Crystal; Symmetry; System; measured; Theory; Remark; Average volume per atom [Å3/atom]
NaI; Fm-3m; -1.2% biaxial strain in the (001) plane; unstrained NaI (Fm-3m): volume 33.90 Å³/atom (diffraction); MACE-MPA-0 (machine-learned potential); -; 34.3
ThNi4Al8; I4/mmm; -; -; DFT-r2SCAN; -; 14.6
hexagonal carbon dioxide; P6422, no. 181; -; CO2 (Pa-3): volume 14.82 Å³/atom (150 K, diffraction); PW91; -; 8.3
SnGe7; Amm2; -; -; GFN1-xTB (tight binding); -; 26.4
tetragonal cobalt nickel oxide (CoNiO2); P4/mmm, no. 123; -; -; DFT-PBEsol; not the ground state; 8.8
rhombohedral PtRhCu2 intermetallic; R3m, no. 160; -; -; SevenNet-l3i5 (machine-learned potential); -; 13.7
cubic carbon; Fd-3m, no. 227; at 6 GPa; C (Fd-3m) at ambient pressure: volume 5.67 Å³/atom (303 K, diffraction); DFT-PBE; -; 5.6
cubic CaTiO3; Pm-3m; -; CaTiO3 (Pnma): volume 11.18 Å³/atom (298 K, diffraction); PET-MAD-S 1.6 (machine-learned potential); -; 11.4
Li2AuGa; F-43m; -; volume 14.81 Å³/atom (diffraction); r²SCAN+rVV10; -; 14.5
tetragonal tin zirconium selenide (SnZrSe4); I-4, no. 82; +3% biaxial strain in the (001) plane; -; DFT-PBE; -; 35.6
cubic lead germanide (PbGe); F-43m, no. 216; -; -; DFT-PBE; -; 33.2
Cd4SeS3; Pm-3m; -; -; revTPSS; -; 21.0
cubic strontium niobium indium oxide (Sr2NbInO6); Fm-3m, no. 225; -; Sr2NbInO6 (P21/c): volume 13.36 Å³/atom (diffraction); DFT-PBE; -; 14.0
rhombohedral Cs2HF; R-3m, no. 166; +2.4% uniaxial strain along [0001]; -; PET-OMAD-S+D3(BJ) (machine-learned potential); -; 26.9
α-cristobalite germanium dioxide; P41212, no. 92; +1% uniaxial strain along [110]; unstrained GeO2 (P42/mnm): volume 9.26 Å³/atom (diffraction); WC; -; 15.1
Sn2Ge3Si7; Cm; +3% uniaxial strain along [001]; -; DFT-r2SCAN; -; 23.3
tetragonal lithium zinc tin sulfide (Li2ZnSnS4); I-4, no. 82; -; -; SevenNet-0 (machine-learned potential); -; 21.9
cubic magnesium niobium oxide (MgNbO3); Pm-3m, no. 221; -; -; DFT-PBEsol; -; 12.4
tetragonal TiCoCuAl intermetallic; P4mm, no. 99; -; -; SCAN; -; 12.6
tungsten; -; -; volume 15.85 Å³/atom (diffraction); CHGNet 0.3.0 (machine-learned potential); -; 16.2
CdZn4Se5; I-4m2; -; -; PET-OMat-S (machine-learned potential); -; 24.8
skutterudite NiAs3; -; -; -; DFT-PBEsol; -; 17.9
Cu3Au-type Pt3Ti; -; -; volume 14.80 Å³/atom (diffraction); DFT-PBEsol; -; 14.8
cubic yttrium fluoride; Pm-3m, no. 221; -; YF3 (Pnma): volume 11.95 Å³/atom (diffraction); PET-MAD-S 1.6 (machine-learned potential); -; 20.5
cubic ordered In0.5Al0.5Bi; F-43m, no. 216; -; -; DFT-PBEsol; -; 34.9
CdZnS2; Cm; +0.5% uniaxial strain along [001]; -; DFT-PBEsol; -; 21.8
KInClBr; P4mm; -; -; DFT-PBEsol; -; 28.1
A15 Cr3Ge; -; -; -; DFT-PBEsol; -; 11.6
trigonal hafnium tantalum niobium nitride (HfTaNb2N4); P3m1, no. 156; -; -; PET-MAD-S 1.6 (machine-learned potential); -; 10.8
hexagonal niobium molybdenum vanadium sulfide (NbMo2VS8); P-6m2, no. 187; -; -; vdW-DF-cx; -; 17.7
hexagonal In2CuGeO6; P-6m2, no. 187; +2.4% biaxial strain in the (0001) plane; -; CHGNet 0.3.0 (machine-learned potential); -; 12.3
tetragonal barium calcium tin oxide (BaCaSn2O6); P4/mmm, no. 123; -; -; MACE-MPA-0+D3(BJ) (machine-learned potential); -; 13.8